How well do first-principles methods describe K2CaAs2O7 (P21/c)?

Volume. Calculations give 15.77 Å³/atom with r²SCAN. In the lab it is 15.85 Å³/atom (diffraction).